Formula  Space group  System  Functional  Remark  Cell volume per atom [Å^3/atom]  measured
CaMoO₆Pb₂  #225  -  GGA-PBE  -  15  -
Pd6GeSi2  P-6  -  GGA-PBE  -  15  -
AgLaO₆V₂  #123  at 8 GPa  PET-OMat-S (machine-learned potential)  -  11  -
As₂In₇P₅  #160  -1.2% uniaxial strain along [0001]  GGA-PBEsol  -  26  -
β-N₄Si₃  -  -0.75% biaxial strain in the (0001) plane  GFN1-xTB (tight binding)  -  11  unstrained N4Si3 (P63/m): volume 10.40 Å³/atom (295 K, diffraction)
PbSiP2  R3m  at 4 GPa  PBE+rVV10L  -  23  -
Ca  Im-3m  -  GGA-PBEsol  -  40  Ca (Fm-3m): volume 43.93 Å³/atom (298 K, diffraction)
HfSe₈Sn₃  #65  at 1.5 GPa  GGA-PBEsol  -  25  -
Ge₃Ti₅  #193  -  r²SCAN  -  16  volume 16.06 Å³/atom (diffraction)
Co₂Cu₃  #166  -1.5% biaxial strain in the (0001) plane  GGA-PBEsol  -  11  -
S₄Se₄W₃Zr  #187  +2.4% biaxial strain in the (0001) plane  GFN1-xTB (tight binding)  doubtful: it relaxed to a cell whose proportions differ from the given one's by over 8%  20  -
hcp Au  #194  -  RPBE  -  19  volume 17.77 Å³/atom (diffraction)
LiTi3O4  Cmmm  at 20 GPa  GGA-PBE  -  8  -
CuSe₂Y  #14  -3% biaxial strain in the (100) plane  PET-OMat-S+D3(BJ) (machine-learned potential)  -  20  -
AlGa₇N₆Sb₂  #6  -  GGA-PBEsol  -  15  -
R8 Ge  R-3  -  GFN1-xTB (tight binding)  -  22  Ge (Fd-3m): volume 22.63 Å³/atom (diffraction)
CuAlCl2Br2  Cm  +2% uniaxial strain along [010]  PET-OMat-S+D3(BJ) (machine-learned potential)  -  23  -
FLi  -  -  LDA  -  7  volume 8.17 Å³/atom (diffraction)
TiNiCuAl  P4mm  -  EAM (force field)  doubtful: it relaxed to a cell whose proportions differ from the given one's by over 8%  14  -
NbS2  P-3m1  -  PBE+D3(BJ)  -  18  -
antiperovskite Co₃InN  -  -2% uniaxial strain along [111]  SevenNet-l3i5 (machine-learned potential)  -  11  -
ReSe₄W  #187  at 6 GPa  r2SCAN+rVV10  -  19  -
Al₂As₃GaInSb  #6  at 2 GPa  LDA  -  24  -
CsO₆Os₂  #227  -3% biaxial strain in the (001) plane  GGA-PBE  -  14  -